DFT results

crystal, space group, system, method, remark, result, lab value
Ta2Ni3Ga, P63/mmc, -, r2SCAN+rVV10, -, theoretical density 12.85 g/cm³; energy above the convex hull of competing phases 28 meV/atom; cohesive energy 6.09 eV/atom; DOS at the Fermi level 0.99 per eV per atom, -
Sn₁₅Be₁₆TcAs₃₂, P-4, -, r2SCAN, -, volume 22.1 Å3/atom, -
Au₃Pd₅, Cmmm, -, r2SCAN, -, volume 15.9 Å3/atom, -
MgLa₂BaO₅, I4/mcm, -, HSE06, -, computed band gap 4.96 eV, -
ErZr2Fe9, R-3m, -, r2SCAN, -, formation energy -0.13 eV/atom, -
Gd2US5, Pnma, -, HSE06, -, computed band gap 1.61 eV, -
BiAsO₄, I4₁/a, "neutral O vacancy defect, under oxygen-rich conditions", r2SCAN, -, defect formation enthalpy ΔHf 2.36 eV, -
Sn₂Ti₃O₁₀, Cmm2, Ta incorporated on the Sn sublattice, the study of a defect in HSE06 (with r2SCAN's lattice and size correction), -, donor ionisation energy EC − ED calculated with HSE06 0.36 eV; deepest defect level from the nearest band edge (HSE06) 0.36 eV, -
HfTi3Ru4, R-3m, -, r2SCAN, -, formation energy -0.82 eV/atom, -
Bi₃Ba₂, Immm, -, r2SCAN+rVV10, -, total magnetic moment per atom 0.00 μB per atom, -
stannite Cu2ZnSiTe4, I-42m, -, r2SCAN, -, computed band gap 0.50 eV, band gap 1.47 eV (tetragonal)
Al₂Sr₂SiO₇, P2₁, -, r2SCAN+rVV10, -, total magnetic moment per atom 0.00 μB per atom, -
GaLaBaO₄, P2₁2₁2₁, -, an estimate of Ce³⁺'s light (r2SCAN+U ΔSCF and a learned potential's force constants), -, Ce(III) luminescence Stokes shift (est.) 0.37 eV; estimated FWHM of each of the two Ce³⁺ emission bands at room temperature 246 meV, -
orthorhombic PtSi, Pnma, -, r2SCAN+rVV10, -, total magnetic moment per atom 0.00 μB per atom, -
AlZn₃Ba₄, Pmm2, (001) slab, r2SCAN, -, E_surf 0.36 J/m², -
Ag2ZnIn2S5, C2221, "neutral S vacancy, S-rich", r2SCAN+rVV10, -, defect formation enthalpy ΔHf 1.63 eV, -
AgTe₅, Cmcm, (110) slab, r2SCAN+rVV10, -, E_surf 0.37 J/m², -
Hf2N, P42/mnm, (111) surface, r2SCAN, "on the Hf3N side of (111), with the saddle 3.12 eV below the gas", r²SCAN barrier height Eb for dissociative chemisorption of gaseous N₂ 0.00 eV, -
Cr₄Al₃CdMg₄S₁₆, P2/m, -, HSE06, -, theoretical density 3.13 g/cm³; energy above the convex hull of competing phases 68 meV/atom, -
Ni(NO₃)₂·2H₂O, P2₁/c, -, r2SCAN+U+rVV10, the magnetic order is undecided, total magnetic moment per atom 0.13 μB per atom, -
Sb₃AsTe₆, Cm, -, r2SCAN+rVV10, -, total magnetic moment per atom 0.00 μB per atom, -
AsTe₅, Cmmm, -, r2SCAN+rVV10, -, formation energy 0.08 eV/atom, -
triclinic Mo₂Ag₂O₇, -, -, HSE06, -, computed direct band gap 3.47 eV; computed band-gap energy (incl. SOC) 3.40 eV; theoretical density 5.47 g/cm³; energy above the convex hull of competing phases 3 meV/atom, "smallest direct gap 2.71 eV (diffuse reflectance), band gap 2.63 eV (diffuse reflectance)"
Be₂Ca₃Si₄, C2/m, -, r2SCAN, -, average energy of a set of vacancies 1.71 eV, -